Q: What does PET-OMat-S (machine-learned potential) give for Ti2Nb3MoN6 (#8)?
A: The ΔH_f is -1.1 eV per atom.

Q: What does GGA-PBEsol give for CaSb2O6 (calcium metaantimonate) (#162) (on the lattice of PbSb2O6)?
A: The orientationally averaged electronic relative permittivity ε_r,∞ is 3.643, the static refractive index n(0) averaged over directions is 1.909 and the extraordinary minus ordinary refractive index is -0.234.

Task: estimate the PET-OMat-S (machine-learned potential) result for TiFeO4 (#21) (+0.75% uniaxial strain along [110]).
Answer: strain energy per atom 0.279 meV atom⁻¹ and applied uniaxial stress (σ > 0 for tension) 1.008 GPa

Task: estimate the GGA-PBE result for HfScN2 (P4/nmm).
Answer: volume per atom 12 A^3/atom

Task: estimate the PET-MAD-S 1.6 (machine-learned potential) result for TiNb4C2N3 (#166).
Answer: lowest optical phonon frequency at Γ (imaginary shown as negative) 90.32 cm-1

In experiments on GeTe (Fm-3m) at ambient pressure, the volume is 27.27 Å³/atom (diffraction).
Task: estimate the GGA-PBEsol result for alpha-GeTe (R3m) (at 1.5 GPa).
Answer: volume per atom 25 A^3/atom

Q: What does GFN1-xTB (tight binding) give for α-gallium mononitride (+2% biaxial strain in the (0001) plane, other dimensions held)?
A: The strain energy per atom is 7.385 meV atom⁻¹ and the mean in-plane stress (negative in compression) is 4.317 GPa.

Task: estimate the MACE-MPA-0 (machine-learned potential) result for Mg2SnHfO6 (R3).
Answer: bulk elastic modulus 149 GPa